GaAlV2O8 (Cm)
functional: r²SCAN, of the electrons alone, at long wavelengths
real part of the refractive index: 2.212
Δn: 0.323

S3O8 (P1), gap: G0W0
functional: the Bethe-Salpeter equation (on r²SCAN's bands)
BSE-calculated electron–hole binding energy of the lowest-lying spin-singlet exciton: 3.100 eV
splitting between the lowest singlet and the lowest bright exciton: 0.000 meV
total oscillator strength of the lowest bright exciton: 0.40 per nm³
f_osc (first bright exciton, optimal polarization): 1.2 per nm³
exciton singlet–triplet splitting: 1112.5 meV

TlSeH (P21/m)
functional: r2SCAN
computed Eg^dir: 1.12 eV

tin(II) chloride fluoride (Pnma)
functional: r²SCAN+rVV10
frequency of the highest optical mode at q = 0 neglecting LO–TO splitting: 359 cm-1
dominant Raman peak position (120–400 cm⁻¹ window): 224 cm-1
scattering efficiency S of the strongest band at Raman shifts from 120 to 400 cm⁻¹: 629.6 10⁻⁹ per cm and steradian
total Raman scattering efficiency in the 120–400 cm⁻¹ range (excluding LO modes): 1053.5 10⁻⁹ per cm and steradian
area of the most intense Raman band in the 120–400 cm⁻¹ range as a percentage of the full-spectrum area: 44 %

zinc phosphorus triselenide (R-3)
functional: r2SCAN
electron density-of-states effective mass: 0.25 m₀
smallest principal value of the conduction-band effective mass tensor: 0.15 m₀
electron effective mass in the heaviest direction: 0.74 m₀
energy separation to the next conduction band at the CBM: 0.77 eV
density of states effective mass of holes mdh: 3.37 m₀
smallest principal effective mass of holes: 0.50 m₀

CuTa2Se4 (Pm)
functional: r²SCAN with spin-orbit coupling
average spin splitting at the Fermi level (r2SCAN): 136 meV

ThZrI4 (P21/m)
functional: r²SCAN+rVV10
mean atomic volume: 34.4 Å^3/atom

YBF (R-3m)
functional: r²SCAN+rVV10
magnetic moment: 0.00 μ_B/atom

Zn2F5 (Cmmm)
functional: PBEsol
ΔEf: -1.93 eV per atom

CaN2 (C2/c)
functional: r²SCAN+rVV10
lowest principal plasma energy: 3.13 eV
total solar absorptance of a smooth, flat surface: 24 %
T_vis (20 nm film): 63 %

CaCu4As2 (R-3m)
functional: r2SCAN
ΔEf: -0.41 eV per atom

BaCaPb (P4/nmm)
functional: r2SCAN
mean atomic volume: 39.8 Å^3/atom

YCo2H6 (Fm-3m)
functional: PBEsol
mean atomic volume: 8.0 Å^3/atom

Ba2PCl (R-3m)
functional: G₀W₀@r²SCAN (with r²SCAN's spin-orbit coupling added)
computed spin-orbit-corrected G0W0 minimum direct gap: 2.27 eV
lowest direct bandgap relative to the fundamental bandgap (one-shot GW with spin-orbit interaction): 0.00 eV

NaTiO(AsO4) (Cc)
functional: r2SCAN
mean atomic volume: 12.1 Å^3/atom

Sb2As2Se5I2 (C2)
functional: r²SCAN+rVV10
crystallographic density Dx: 5.17 g/cm^3
energy relative to the most stable decomposition products: 70 meV atom⁻¹
cohesive energy: 2.75 eV per atom

Li2MgGe (F-43m)
functional: HSE06
computed bandgap energy: 0.35 eV

MgMo3SeS3 (P1)
functional: HSE06
computed bandgap energy: 1.88 eV

Li2AlTeI3 (Cm)
functional: r²SCAN+rVV10
ΔEf: -1.02 eV per atom

CAS2 (P-4)
functional: r2SCAN
computed Eg^dir: 5.84 eV

Cs2HfCl6 (P63mc)
functional: r2SCAN
ΔEf: -2.34 eV per atom

Hg4ZrCl5 (Cmmm)
functional: r²SCAN+D4
width of the transparency window above the lowest plasmon: 0.44 eV
spectral width of the hyperbolic region: 2.60 eV
CIELAB chroma: 9
color coordinate L*: 71
red–green coordinate a*: -3
b*: 9

MgAuGa4 (I4/mcm), wavelength: 633, thickness: 10
functional: PBEsol
lowest principal plasma energy: 4.06 eV
optical reflectance for 633 nm light: 75 %
−ε′/ε″ (633 nm): 0.53
color coordinate L*: 89
red–green coordinate a*: 0.00
b*: 0.00

InAl3As4 (I-42m)
functional: r²SCAN+rVV10
ΔEf: -0.54 eV per atom

LiCdO (R-3m)
functional: HSE06
mean atomic volume: 15.1 Å^3/atom

matlockite lead chlorofluoride
functional: PBEsol
computed Eg^dir: 3.35 eV
measured: band gap = 5.2 eV (single crystal, reflection spectroscopy)

boron nitride (Imm2)
functional: r²SCAN+D4
ε(0): 4.6
measured: BN (phase not stated): static permittivity = 4 (ceramic, at 1 MHz)

CaMgZn2Si2 (P-6m2)
functional: r2SCAN
resistivity ρ at 300 K: 58.7 μΩ cm

BaCaMg4Bi4 (P2/m)
functional: r²SCAN+rVV10
magnetic moment: 0.00 μ_B/atom

MgInP3O9 (P-6c2), gap: HSE06, wavelength: 589, thickness: 500
functional: r2SCAN
computed Kane parameter Ep for the transition across the lowest direct bandgap: 1.79 eV

HfMoSi (P4/nmm)
functional: r²SCAN, from the optical spectrum
Drude plasma frequency: 4.55 eV

AcAuSb2 (P4/nmm)
functional: r²SCAN+rVV10
mean atomic volume: 28.0 Å^3/atom